DFT-LDA gives SnAgNi2 (Fm-3m) an elastic stiffness c44 of 86.46 GPa and a polycrystalline Poisson's ratio ν (Hill average) of 0.401. GGA-PBE gives PbSiC2 (P3m1) (ε_biax = -2% in the (0001) plane) an E_strain of 12.50 meV/atom and a ⟨σ∥⟩ (tension positive) of -7.145 GPa. PBE0 gives antimony selenide (Sb2Se3) (C2/m) (remark: doubtful: the step to a band edge, which was taken from another method's bands, may not hold here) a computed direct band gap of 1.122 eV. In the lab, Sb2Se3 (Pnma) shows a smallest direct gap of 1.22 eV. GGA-PBEsol gives AlMn3C (Pm-3m) a lowest Γ-point phonon frequency excluding acoustic modes (imaginary reported as negative) of 211.5 1/cm. GGA-PBEsol predicts that tetragonal BaTiO3 (P4mm) has a lowest Γ-point phonon frequency excluding acoustic modes (imaginary reported as negative) of -118.0 1/cm, an ε∞ (isotropic average) of 6.206 and an isotropically averaged refractive index n(λ → ∞) of 2.491. When it is measured, the electronic permittivity is 5.8 (square of refractive index) and the refractive index is 2.4 (average). PBE+D3(BJ) gives alpha-tin monoxide (ε_biax = -1.6% in the (001) plane) a computed energy band gap of 0.0 eV. When unstrained SnO (P4/nmm) is measured, the band gap is 0.7 eV. GGA-PBEsol gives SnGeN2 (Ima2) an electron band mass of 0.26 m_e. DFT-LDA gives Pb3Ba (R-3m) (under uniaxial strain of -1% in the [0001] direction) an average DOS within approximately ±0.4 eV of the Fermi level of 0.475 states/eV per atom, an E_strain of 0.716 meV/atom and a uniaxial normal stress (compression negative) of -0.686 GPa.